DFT results

- Sr3Al3SiGeNbO14 (space group P3): PBEsol volume per atom 12.9 Å^3/atom
- MgAl₂S₂Se₂ (space group P1): PET-OMAD-S (machine-learned potential) volume per atom 23.3 Å^3/atom
- Sr2HfZrO6 (space group I4/m): MACE-MPA-0 (machine-learned potential) volume per atom 14.2 Å^3/atom
- YTi₂Ni₉ (space group R3̄m): r2SCAN volume per atom 12.6 Å^3/atom
- Ag₂In₂TeS₃ (space group C2): r2SCAN volume per atom 26.7 Å^3/atom
- Zn2PN3 (space group Cmc21): PBEsol volume per atom 10.4 Å^3/atom
- MoCu₂Ru₂Ni₃ (space group Pmm2): PBEsol volume per atom 12.1 Å^3/atom
- RhZnBi₄ (space group P4/mmm): r²SCAN+SOC volume per atom 26.8 Å^3/atom
- K₂CaSn₂S₄ (space group C2/m): HSE06 volume per atom 31.6 Å^3/atom
- Cs₂Rb₂HgBi₂ (space group R3̄m): r2SCAN volume per atom 55.3 Å^3/atom
- YZrBi (space group I4/mmm): PET-OMat-S (machine-learned potential) volume per atom 26.7 Å^3/atom
- In2GaTeSe2 (space group Cm): r²SCAN+D3(BJ) volume per atom 29.9 Å^3/atom
- SrPb2SnO (space group P4/mmm): r2SCAN volume per atom 25.8 Å^3/atom
- Ba6Au3As2P (space group Immm): r2SCAN volume per atom 31.3 Å^3/atom
- orthorhombic BTO: PET-MAD-S 1.6 (machine-learned potential) volume per atom 13.0 Å^3/atom; vs lab value: volume = 12.87 Å³/atom (diffraction)
- KGaPo₂ (space group I4/mcm): r2SCAN volume per atom 35.1 Å^3/atom
- Gd3ScCu16Ga4 (space group P-43m): PET-OMat-S (machine-learned potential) volume per atom 14.9 Å^3/atom
- Ag₄TeSeS₆ (space group P1): r2SCAN volume per atom 23.0 Å^3/atom
- AgInSeSO₈ (space group Cm): GAM volume per atom 15.1 Å^3/atom
- Y₅Zn (space group P4/mmm): PBEsol volume per atom 27.8 Å^3/atom
- AgCuAl₂Te₄ (space group I4̄2m): SOGGA volume per atom 28.0 Å^3/atom
- CsSnBi (space group Cmc21): PET-OMat-S+D3(BJ) (machine-learned potential) volume per atom 43.2 Å^3/atom
- LaRh2Si2N (space group I4/mmm): PBEsol volume per atom 15.6 Å^3/atom
- YAuAgIn (space group Imm2): HSE06 volume per atom 21.0 Å^3/atom